Simulation summary

CsLi2FeF6 (R-3m) was studied in r2SCAN+U, where its formation energy equals -2.92 eV/atom.
Within PBE, ScGa2 (Imma) is found to have a formation energy of -0.56 eV/atom.
Within HSEsol, Li2ZnSiSe4 (Pc) is found to have a calculated least direct gap of 3.75 eV, a density of 3.95 g/cm³ and an energy above competing phases of -14 meV/atom.
Within r2SCAN+rVV10, FeScBr (P4/nmm) is found to have a density of 4.91 g/cm³, a cohesive energy of 4.25 eV/atom and a states at Fermi level of 0.432 per eV per atom.
Sr2RuH4 (I4/mmm) was studied in r²SCAN, where its net magnetic moment equals 0.00 μB/atom.
Within r²SCAN, Li5Sr (P6/mmm) is found to have a density of 1.23 g/cm³, an energy above competing phases of 11 meV/atom, a cohesive energy of 1.61 eV/atom and a states at Fermi level of 0.57 per eV per atom.
Within r2SCAN0, Cs(PF6)Ar2 (Fm-3m) is found to have a calculated least direct gap of 11.15 eV, a density of 2.95 g/cm³ and an energy above competing phases of 20 meV/atom.
PdBi (I4_1/a) was studied in the learned potential PET-MAD, at its own relaxed structure and not DFT's, where its volume in a learned potential, at its own relaxed structure equals 21.47 Å³ per atom, its formation energy in a learned potential, at its own relaxed structures equals -0.209 eV per atom and its energy above rivals in a learned potential, at its own relaxed structures equals 94 meV per atom. In the lab, PdBi (P63/mmc) shows a volume of 22.04 Å³/atom (diffraction).